DFT results

Task: estimate the PBEsol result for Mg4GeSe5 in I4/m (+1.5% (001) biaxial strain, out-of-plane dimension fixed).
Answer: static dielectric constant 66

Task: estimate the PBEsol result for Al2SbBi in I-42d (remark: without LO-TO splitting).
Answer: highest zone-center phonon 325 cm⁻¹

Q: What does LDA (VWN) give for NbRhCo4 in F-43m?
A: The magnetic moment is 0.9 μB per atom.

Task: estimate the PET-OMat-S+D3(BJ) (machine-learned potential) result for ordered In0.2Al0.8P0.2As0.8 in R3m.
Answer: formation energy -0.4 eV per atom

Q: What does HISS give for TiHfNbIr in F-43m?
A: The computed band gap is 0.0 eV.

Task: estimate the optB88-vdW result for TaV3In2C2 in P3m1.
Answer: volume 14 Å³ per atom

Q: What does r²SCAN give for ZrIrAgAl in F-43m?
A: The formation energy is -0.6 eV per atom.

Q: What does r²SCAN give for CaSe3 in Pc (cell parameters taken from BaSe3) (remark: doubtful: it relaxed to a cell whose proportions differ from the given one's by over 8%)?
A: The computed band gap is 1.1 eV.

Task: estimate the HISS result for β-Y2Si2O7 in C2/m (+2% biaxial strain in the (001) plane, other dimensions held).
Answer: computed band gap 7.2 eV

Task: estimate the vdW-DF2 result for Nb2TaMo in Pmmm.
Answer: density of states within about 0.2 eV of the Fermi level 1.278 states/eV per atom and mean Fermi velocity 4.921 10⁵ m/s

Q: What does rev-vdW-DF2 give for CaYCuAg in F-43m?
A: The volume is 23 Å³ per atom.

Task: estimate the MACE-MPA-0 (machine-learned potential) result for TaMo4N5 in Amm2.
Answer: lowest optical phonon at the zone centre (negative if imaginary) 132.3 cm⁻¹

Task: estimate the PBEsol result for ordered KBaAs0.5P0.5 in P-4m2.
Answer: highest zone-centre vibration of the computed cell 189.1 cm⁻¹ and energy of mixing from KBaP and KBaAs in the F-43m structure 1.477 meV/atom

Q: What does r²SCAN give for HfPd5 in Cmmm?
A: The density of states within about 0.2 eV of the Fermi level is 0.353 states/eV per atom.

In experiments on unstrained V2O5 (Pmmn), the smallest direct gap is 2.3 eV (powder, diffuse reflectance).
Task: estimate the PBEsol0 result for alpha-vanadium pentoxide (+3% (100) biaxial strain, out-of-plane dimension fixed).
Answer: computed smallest direct gap 4.552 eV

Q: What does PET-OMat-S (machine-learned potential) give for InGa2PSb2 in I-4m2?
A: The mean lattice thermal conductivity at 300 K is 7.218 W/(m K), the lattice thermal conductivity across the c axis at 300 K is 8.123 W/(m K), the lattice thermal conductivity along the c axis at 300 K is 5.409 W/(m K) and the mean lattice thermal conductivity at 300 K with a single isotope of each element is 7.275 W/(m K).

Task: estimate the MACE-MPA-0 (machine-learned potential) result for W5Mo4 in I4/mmm.
Answer: volume 16 Å³ per atom

Task: estimate the r²SCAN result for ordered In0.8Ga0.2P0.6Sb0.4 in R3m.
Answer: lowest optical phonon at the zone centre (negative if imaginary) 29.15 cm⁻¹

Q: What does PET-OMat-S (machine-learned potential) give for cubic Th3P4-type titanium(IV) nitride?
A: The lowest optical phonon at the zone centre (negative if imaginary) is 119.3 cm⁻¹.

Q: What does PBEsol give for RbBeSb in P-6m2?
A: The electron effective mass is 0.46 electron masses.

Q: What does PET-OMAD-S (machine-learned potential) give for InAl5PAs5 in Pmm2 (under 2 GPa)?
A: The volume is 23 Å³ per atom.

Task: estimate the vdW-DF3-opt2 result for KF2 in I4/mmm (remark: doubtful: the average over energy may be far from the value at the Fermi level itself, and can even change the other way).
Answer: density of states within about 0.4 eV of the Fermi level 0.898 states/eV per atom

Task: estimate the LDA result for AgMn2InTe4 in I-42m.
Answer: magnetic moment 0.0 μB per atom

Q: What does v2-sregTM give for Ca3GaO in Pm-3m?
A: The computed band gap is 0.0 eV.

Q: What does LDA give for NaAg3Sr2S4 in Cm (remark: doubtful: it includes the strain energy of another functional's geometry)?
A: The formation energy is -1.1 eV per atom.

Q: What does r²SCAN give for K4H3Br in Pmmm?
A: The volume is 27 Å³ per atom.

Task: estimate the HSE06+D3 result for nitrogen in P-1.
Answer: volume 21 Å³ per atom

Q: What does HSE06 give for Li4AgCl5 in R3m?
A: The computed band gap is 4.2 eV.

Task: estimate the rSCAN result for K3Au2I in P4/mmm.
Answer: computed smallest direct gap 1.829 eV

Task: estimate the MVS result for cadmium metastannate in C2/m.
Answer: electron effective mass 0.23 electron masses

When Pd2Si (P-62m) is measured, the volume is 13.94 Å³/atom (diffraction).
Q: What does SCAN+rVV10 give for Pd2Si in P-62m?
A: The volume is 14 Å³ per atom.

Q: What does PET-OMat-S (machine-learned potential) give for BaMgAuGa2 in Imm2?
A: The formation energy is -0.5 eV per atom.